Crystal	Symmetry	System	experiment	Method	Remark	Result
In2GeSiO7	Cm	-	-	HSE06	-	calculated largest Eg near the Fermi energy 4.265 eV; calculated occupied-unoccupied gap 4.265 eV
SnSiGe2	P1	-	-	HSE06	-	calculated largest Eg near the Fermi energy 0.687 eV; calculated occupied-unoccupied gap 0.687 eV
BaGa2SiSe6	P1	neutral Vac_Se center (site 4 of 6), 30-atom host supercell	undoped BaGa2SiSe6 (trigonal, R3): band gap = 2.88 eV	PBEsol	-	calculated largest Eg near the Fermi energy 1.937 eV; calculated occupied-unoccupied gap 1.937 eV
cubic indium sesquioxide	-	Ni_In center (site 1 of 2), sublattice concentration 1/16	undoped In2O3 (Ia-3): band gap = 2.6 eV (298 K, indirect)	HSE06	doubtful	calculated largest Eg near the Fermi energy 1.142 eV
Cu2ZnSiSe4	Pmn21	As substituting for Cu, 1 in 8	undoped Cu2ZnSiSe4 (wurtz-stannite, Pmn21): band gap = 2.15 eV (indirect, E perpendicular to c, extrapolated to 0 K)	evGW0@r2SCAN	-	calculated largest Eg near the Fermi energy 1.387 eV; calculated occupied-unoccupied gap 1.387 eV
Cd3SSe2	P3m1	-	-	HSE06	-	calculated largest Eg near the Fermi energy 1.541 eV; calculated occupied-unoccupied gap 1.541 eV
Cs2TeI4	I4/mmm	Br_Te center, sublattice concentration 1/4	-	r²SCAN	-	calculated largest Eg near the Fermi energy 1.365 eV; calculated occupied-unoccupied gap 0.000 eV
AgAs2	P21/c	-	-	sX-LDA	-	calculated largest Eg near the Fermi energy 0.733 eV; calculated occupied-unoccupied gap 0.733 eV
Al5As4Sb	Cm	-	-	HSE06	-	calculated largest Eg near the Fermi energy 1.520 eV; calculated occupied-unoccupied gap 1.520 eV
Rb2MnF5	P4/mmm	Pb_Mn center, sublattice concentration 1/4	-	HSE06	doubtful	calculated largest Eg near the Fermi energy 2.078 eV
rhombohedral potassium niobium oxide	-	Pb_K center, sublattice concentration 1/7	-	HSE06	-	calculated largest Eg near the Fermi energy 2.994 eV; calculated occupied-unoccupied gap 0.000 eV
Ga2AlSb3	Cc	-	-	HSE06	-	calculated largest Eg near the Fermi energy 1.237 eV; calculated occupied-unoccupied gap 1.237 eV
InAl5PAs5	P3m1	-	-	r2SCANh	-	calculated largest Eg near the Fermi energy 1.898 eV; calculated occupied-unoccupied gap 1.898 eV
Pb2Sn3HgS6	P1	-	-	HSE06	-	calculated largest Eg near the Fermi energy 0.595 eV; calculated occupied-unoccupied gap 0.595 eV
two-layer pseudowollastonite (calcium metasilicate)	-	Sb_Si center (site 1 of 2), sublattice concentration 1/6	-	evGW0@r2SCAN	-	calculated largest Eg near the Fermi energy 3.457 eV; calculated occupied-unoccupied gap 3.457 eV
KLiSO4	P63	P substituting for O (2-fold site), 1 in 24	-	HSE03	doubtful: the run may have ended in a false, metastable or unconverged electronic or spin state	calculated largest Eg near the Fermi energy 3.832 eV; calculated occupied-unoccupied gap 0.000 eV
Y3Cu3Sb4	I-43d	P_Sb center, sublattice concentration 1/16	-	PBEsol	-	calculated largest Eg near the Fermi energy 0.297 eV; calculated occupied-unoccupied gap 0.297 eV
W3MoSe3Te5	P3m1	-	-	r2SCAN+rVV10	-	calculated largest Eg near the Fermi energy 0.569 eV; calculated occupied-unoccupied gap 0.569 eV
elpasolite cesium sodium bismuth chloride	-	neutral Vac_Cs center, 30-atom host supercell	undoped Cs2NaBiCl6 (Fm-3m): optical gap = 3.42 eV (UV-vis absorption)	r²SCAN	-	calculated largest Eg near the Fermi energy 4.060 eV; calculated occupied-unoccupied gap 0.000 eV
tin(IV) sulfide	R-3m	W_Sn center (site 1 of 2), sublattice concentration 1/12	undoped SnS2 (phase not stated): band gap = 2.18 eV (bulk)	HSE06	-	calculated largest Eg near the Fermi energy 0.803 eV; calculated occupied-unoccupied gap 0.000 eV
BaNi2P2O8	R-3	Sn_P center, sublattice concentration 1/8	-	HSE06	not the ground state	calculated largest Eg near the Fermi energy 4.117 eV; calculated occupied-unoccupied gap 0.370 eV; net spin magnetization integrated over the cell 15 μ_B; largest atomic spin magnetic moment 1.737 μ_B
KHSe3	P-1	neutral Vac_Se center (4-fold site), 30-atom host supercell	-	RS-DDH+SOC	-	calculated largest Eg near the Fermi energy 1.777 eV; calculated occupied-unoccupied gap 1.777 eV
NaBaHgBi	F-43m	neutral Vac_Na center, 32-atom host supercell	-	r²SCAN	-	calculated largest Eg near the Fermi energy 0.906 eV; calculated occupied-unoccupied gap 0.000 eV
Zn7S6Se	R3m	neutral S vacancy (site 4 of 6), 42-atom cell	-	HISS	-	calculated largest Eg near the Fermi energy 2.949 eV; calculated occupied-unoccupied gap 2.949 eV
scheelite-type calcium molybdate	-	K_Ca center, sublattice concentration 1/4	undoped CaMoO4 (I41/a): band gap = 4.76 eV (single crystal, optical absorption edge)	PBEsol	-	calculated largest Eg near the Fermi energy 3.462 eV; calculated occupied-unoccupied gap 0.000 eV
Mg2YBiO6	R3	Sb_Bi center, sublattice concentration 1/4	-	HISS	-	calculated largest Eg near the Fermi energy 4.314 eV; calculated occupied-unoccupied gap 4.314 eV
Ba2MgAl2As4	C2/m	-	-	revM11	-	calculated largest Eg near the Fermi energy 5.231 eV; calculated occupied-unoccupied gap 5.231 eV
Ca5CoO6	C2/m	neutral Ca_i center, 36-atom host supercell	-	HISS	doubtful	calculated largest Eg near the Fermi energy 3.702 eV
CsLi2Sb	Pmmn	-	-	HSE06	-	calculated largest Eg near the Fermi energy 1.402 eV; calculated occupied-unoccupied gap 1.402 eV
In2Ga3Al3N8	R3m	-	-	HSE06	-	calculated largest Eg near the Fermi energy 2.780 eV; calculated occupied-unoccupied gap 2.780 eV
Al5As2Sb3	Cm	-	-	HSE06	-	calculated largest Eg near the Fermi energy 1.377 eV; calculated occupied-unoccupied gap 1.377 eV
CuCdAlS3	Cm	neutral Cd_Al center, 36-atom host supercell	-	HSE06	-	calculated largest Eg near the Fermi energy 1.979 eV; calculated occupied-unoccupied gap 0.000 eV